Calculated properties

CoCu intermetallic in P-6m2, #187 / PBEsol / speed of sound (longitudinal, polycrystalline) 5.566 km s⁻¹ / S-wave velocity of the polycrystalline material 2.794 km s⁻¹ / Debye characteristic temperature from elastic data 420.7 K
CsLiPb2Cl6 in P4/mmm / PBEsol / hole effective mass (harmonic mean over directions) 0.223 m0
AlB2-type erbium disilicide, [0001] axis strained uniaxially by -1% / PBEsol / total magnetic moment per atom 0.77 μB per atom
iron nickel boride (FeNiB) in Amm2, #38, [001] axis strained uniaxially by +0.5% / PBE / total magnetic moment per atom 0.66 μB per atom
NbW6 intermetallic in Fmmm, #69 / GFN1-xTB (tight binding) / GH 134.3 GPa / E_Hill 347.4 GPa / ν (Hill average) 0.294 / speed of sound (longitudinal, polycrystalline) 5.236 km s⁻¹ / S-wave velocity of the polycrystalline material 2.830 km s⁻¹ / Debye characteristic temperature from elastic data 366.3 K
lanthanum yttrium scandium oxide (La2YScO6) in P3m1, #156 / PBE / atomic volume 14.5 Å^3/atom
ordered SrZr0.5Ti0.5O3 in Fm-3m, #225 / PBEsol (remark: without LO-TO splitting) / highest-frequency Γ mode without LO–TO splitting 843 1/cm
In3PAsSb in Cm, #8 / PBE+D4 / min. optical phonon freq. at Γ (imag. as negative) 41.41 1/cm
ordered Sc0.6Al0.4N in R-3m, #166, (0001)-plane biaxial strain: -3% / AM05 / calculated direct gap Eg,dir 1.130 eV
calcium aluminum hafnium oxide (CaAl2HfO6) in Imm2, #44, [100] axis strained uniaxially by +1.2% / PET-OMAD-S (machine-learned potential) / atomic volume 10.0 Å^3/atom
ordered W0.5Mo0.5SSe in P3m1, #156, (0001)-plane biaxial strain: +2% / PBE+D3(BJ) / strain perpendicular to the (0001) plane -0.709 %
HfZr3Ti2N6 in Cm, +1% biaxial strain in the (001) plane / PET-OMat-S (machine-learned potential) / E_strained − E_unstrained 3.166 meV atom⁻¹ / mean biaxial stress (tension positive) 4.473 GPa
ordered RuGe0.25Sn0.75 in R3, #146 / PET-MAD-S 1.6 (machine-learned potential) / min. optical phonon freq. at Γ (imag. as negative) 83.34 1/cm
YMn6Sn6 in P6/mmm, +2.4% uniaxial strain along [0001] / PBE / lattice constant a 5.434 Å / cell parameter along the c axis 9.206 Å / calculated density 7.976 g/cc / mean nearest-neighbor separation 2.780 Å / shortest Mn nearest-neighbour distance 2.717 Å / distance from Mn to its farthest first-shell neighbor 2.823 Å [observed: unstrained YMn6Sn6 (P6/mmm): a = 5.536, c = 9.015 Å (X-ray diffraction)]
niobium tungsten molybdenum selenide (NbW2MoSe8) in P3m1, #156, (0001)-plane biaxial strain: -3.6% / GFN1-xTB (tight binding) / density of states within about 0.4 eV of the Fermi energy 0.324 states/eV per atom / E_strained − E_unstrained 26.39 meV atom⁻¹ / mean biaxial stress (tension positive) -6.482 GPa
ordered InSb0.5As0.5 in P-4m2, #115, under an applied pressure of 4 GPa / PBEsol+D3(BJ) / calculated bandgap energy 0.00 eV [observed: InSb0.5As0.5 (alloy, zinc blende, F-43m): band gap = 0.11 eV (film, 5 K, magneto-infrared transmission)]
SnSi2Ge3 in P3m1, at 1 GPa / r2SCAN (remark: doubtful: the gap is so narrow that the bands may be crossed or inverted) / calculated bandgap energy 0.11 eV
bismuth bromide (Bi7Br3) in C2/m, #12 / revPBE / electronic density of states at the Fermi level N(EF) 0.494 states/eV per atom
wurtzite SiGe in P63mc, +1.2% uniaxial strain along [11-20] / PET-OMAD-S (machine-learned potential) / atomic volume 21.3 Å^3/atom
coesite (silica) in C2/c, #15 / Vashishta (force field) / atomic volume 11.8 Å^3/atom [observed: volume = 11.38 Å³/atom (diffraction)]
Ta6CN2 in P312, #149, (10-10)-plane biaxial strain: -0.8% / r2SCAN+rVV10 / density of states within about 0.2 eV of the Fermi energy 0.279 states/eV per atom
sodium orthoplumbate in P-1, #2, at the lattice parameters of Na4SnO4 / PBE (remark: doubtful) / hole effective mass (harmonic mean over directions) 1.474 m0
RbLaHfZrO6 in Cm, #8 / PBE / lattice constant a 5.910 Å / b 5.863 Å / cell parameter along the c axis 8.352 Å / calculated density 6.772 g/cc / mean nearest-neighbor separation 2.200 Å / conventional unit cell angle β 90.02 °
Cd3Be3S5Se in P3m1, #156, [0001] axis strained uniaxially by +1% / HSE06@PBE / calculated direct gap Eg,dir 2.495 eV
titanium hafnium silicide (TiHf2Si6) in C222, #21, at the lattice parameters of TiTa2Si6 / AM05 / calculated bandgap energy 0.00 eV
rock-salt InN in Fm-3m / optB88-vdW / formation energy 0.14 eV/atom [observed: InN (P63mc): formation enthalpy = -4.8 kcal/mol (298 K)]
ordered Ba0.25Ca1.75ZnS3 in Pm, #6 / PET-OMat-S (machine-learned potential) / formation energy -1.61 eV/atom
ordered GeHf0.5Zr0.5O3 in P4/mmm, #123, under an applied pressure of 10 GPa / GLLB-SC / calculated direct gap Eg,dir 3.815 eV
calcium magnesium silicide in Pnma, #62, (001)-plane biaxial strain: -1.5% / PET-MAD-S 1.6 (machine-learned potential) / atomic volume 22.3 Å^3/atom [observed: unstrained CaMgSi (Pnma): volume = 22.68 Å³/atom (100 K, diffraction)]
La3Sn4 intermetallic in Cmcm, #63, -2.25% [010] uniaxial strain, lateral dimensions fixed / PBE / density of states within about 0.4 eV of the Fermi energy 0.531 states/eV per atom / E_strained − E_unstrained 5.271 meV atom⁻¹ / longitudinal stress in uniaxial tension (+) or compression (−) -2.411 GPa
niobium vanadium nitride (NbVN2) in P3m1, #156 / LDA (remark: doubtful: it includes the strain energy of another functional's geometry) / formation energy -1.09 eV/atom
ScPtZn intermetallic in Cmcm, #63 / r2SCAN+rVV10 / density of states within about 0.2 eV of the Fermi energy 0.458 states/eV per atom